Crystal	Symmetry	Case	Theory	Remark	Result	experiment
Sr4Bi2O	I4mm	Sc on Sr's site	the study of a defect (r2SCAN+rVV10, against HSE06's band edges, with one trapped carrier's self-interaction removed)	-	defect formation energy for a midgap Fermi level, minimized over the allowed atomic chemical potentials 0.47 eV; defect formation energy at mid-gap on the lowest-energy site under the most favorable growth conditions 0.47 eV	-
GaAlSb₂ (11-20) surface	R3m	-	DFT-r2SCAN	on (11−20), next to Al and Sb	kinetic barrier to dissociative adsorption of H₂ gas with the r2SCAN meta-GGA 0.926 eV; energy of dissociatively adsorbed H₂ with adjacent fragments, using the r²SCAN functional -0.08 eV; E_TS for H₂ dissociation in r2SCAN 0.93 eV	-
Ti₃W₂O₁₂	Pbcn	interstitial Ag atom (Agᵢ)	the study of a defect (r2SCAN, against HSE06's band edges)	-	defect formation energy for a midgap Fermi level, minimized over the allowed atomic chemical potentials -0.35 eV; E_f(Ag_i) at E_F = E_VBM + E_g/2 with μ_Ag at its elemental value -0.35 eV	-
MgHgSi₂P₄	I-4	-	DFT-HSE06	-	computed electronic band gap 2.2 eV	-
tetragonal lead titanate	-	-	DFT-r2SCAN	-	volume per atom 13 Å^3/atom	volume 12.68 Å³/atom (298 K, diffraction)
Nb₆RhPd (321) surface	Pm-3	-	DFT-r2SCAN	-	E_vac − E_F 3.9 eV	-
TaSe3	P21/m	-	r2SCAN+D4	-	exfoliation energy (E_exf) 19.4 meV/Å²; exfoliation energy without dispersion correction 6.04 meV/Å²	-
Fe3Al2	R-3m	(10-11) surface	DFT-r2SCAN	-	surface energy per unit area 2.0 J/m^2	-
MgMo₂O₇ (magnesium dimolybdate)	P2₁/c	interstitial Cl atom (Clᵢ)	r2SCAN, against HSE06's band edges	-	position of the defect's donor level below E_CBM 2.71 eV; acceptor ionisation energy (E_A − E_V) 2.44 eV; deepest defect level measured from the nearest band edge 2.44 eV	-
Sn₂₄Ge₇O₃₇(CO₃)	P1	no spin	r2SCANh	-	enthalpy of formation -1.4 eV/atom	-
SbAs₃Te₆	Cm	-	DFT-HSE06	-	computed direct gap E_g^dir 0.74 eV; computed SOC-corrected band gap 0.53 eV	-
Ag5Au4Zn2	P2/m	-	DFT-r2SCAN	-	total magnetic moment per atom 0.0 Bohr magnetons per atom	-
half-Heusler ScPtSb	F-43m	(110) surface	DFT-r2SCAN	-	surface energy per unit area 1.4 J/m^2	-
Ca₃GaN₃	P2₁/c	-	DFT-r2SCAN	-	volume per atom 15 Å^3/atom	-
Fe₄Ni₅ (301) surface	I4/mmm	-	BEEF-vdW, on RPBE's structures	-	adsorption energy ΔE_H calculated with the BEEF-vdW functional 0.00 eV; adsorption energy ΔE_S calculated with the BEEF-vdW functional -1.56 eV; BEEF-vdW adsorption energy of H relative to that of S 1.56 eV	-
In₃AsP₂	Cc	-	DD-r2SCANH with spin-orbit coupling	-	computed electronic band gap 1.1 eV	-
bixbyite indium oxide	-	interstitial Zn atom (Znᵢ)	the study of a defect (r2SCAN, against HSE06's band edges)	-	defect formation energy for a midgap Fermi level, minimized over the allowed atomic chemical potentials -0.39 eV; interstitial formation energy at mid-gap (elemental reference) -0.59 eV	-
Sr₂LaSbO₆	P2₁/c	ion: Cu, by: interstitial, directions: 1	r2SCAN (on a learned potential's structures, which DFT didn't relax again where its forces were small, with any size correction from that potential's own relaxations)	-	migration energy E_m of Cu_i along the easiest route 0.91 eV	-
Sm₂Fe₄Co₁₃	C2/m	-	DFT-r2SCAN	4f moments left out	maximum on-site magnetic moment 2.92 Bohr magnetons; spontaneous magnetization 1.51 T; absolute value of the spin polarization at E_F 57 %; FM stabilisation energy against the most favourable competing order 127 meV per magnetic atom	-
LiAu₃Ga₃ (3-1-21) surface	R-3	-	DFT-r2SCAN	-	E_vac − E_F 3.9 eV	-
Ti2WHg	P4/mmm	-	DFT-r2SCAN	-	shear modulus μ 57 GPa; elastic modulus (E) 153 GPa	-
tetragonal samarium vanadate	I4₁/amd	-	DFT-r2SCAN	-	enthalpy of formation -3.3 eV/atom	-
HfTaTe	P4/nmm	-	DFT-r2SCAN	-	density 11.43 g/cm3; decomposition energy ΔE_d (compound minus competing phases) 31 meV/atom; cohesive energy per atom 6.04 eV/atom; D(E_F) 0.56 per eV per atom	-
LaAsO₃	P2₁/c	-	DFT-HSE06	-	computed direct gap E_g^dir 4.93 eV	-